Simulation summary

When rock-salt MgSe (Fm-3m) (+1.8% shear strain between [110] and [001]) is calculated with PBEsol, the calculated energy band gap is 1.67 eV. Experimentally, unstrained MgSe (zincblende, F-43m) has a band gap of 4.0 eV.
When Mo₄CoNb (Cmm2, #35) (+2.4% equibiaxial strain in (001), other strain components zero) is calculated with PET-MAD-S 1.6 (machine-learned potential) (remark: without LO-TO splitting), the highest optical phonon frequency at Γ is 213 cm⁻¹.
We ran r²SCAN+SOC on SnPt₂Rh (P4/mmm, #123) ([110] axis strained uniaxially by +2.4%) and found that its V/N is 16.0 Å³/atom.
We ran GW (G0W0@PBEsol) on PbZrCaSrO₆ (R3, #146) and found that its calculated energy band gap is 3.68 eV.
We ran r²SCAN+D3(BJ)-ATM on Sr₂Ba₂AsSbI₂ (P2/m, #10) and found that its E_form is -1.75 eV per atom.
We ran HSE06 on AlMn₃Cr₂ (P4/mmm, #123) (at p = 5 GPa) and found that its min. optical phonon freq. at Γ (imag. as negative) is 164.9 cm⁻¹.
We ran PET-MAD-S 1.6 (machine-learned potential) on wurtzite SiGe (P63mc) (at 2 GPa) (remark: without LO-TO splitting) and found that its highest optical phonon frequency at Γ is 425 cm⁻¹. Experimentally, Si0.5Ge0.5 (diamond-type random alloy, Fd-3m) has a highest zone-centre phonon of 490 cm⁻¹ (film, 300 K, Raman scattering).
When In2BP3 (I-4m2) (-1.5% uniaxial strain along [001]) is calculated with r2SCAN, the E_strain is 1.703 meV per atom and the uniaxial normal stress (compression negative) is -1.720 GPa.
We ran PBEsol on Ni₃PdCr₂P₃ (Amm2, #38) and found that its near-Fermi-level density of states (DOS, window half-width ≈ 0.4 eV) is 0.668 states/eV per atom, its electron spin polarization in an energy window around EF is 10.11 %, its shear modulus (VRH average) is 84.11 GPa, its Young's modulus (Voigt–Reuss–Hill average) is 219.4 GPa, its frequency of the highest optical mode at Γ in the computed cell is 411.1 cm⁻¹ and its highest spin magnetic moment among all atomic sites is 1.524 μ_B.
We ran LDA on ZnK₂Cs₂P₂ (R3̄m, #166) and found that its calculated minimum direct band gap is 1.350 eV.
When Ta2W2Nb (I4mm) is calculated with MACE-MPA-0 (machine-learned potential), the E_form is -0.08 eV per atom.
When InCsTe (P3m1, #156) is calculated with PBEsol, the V/N is 42.7 Å³/atom.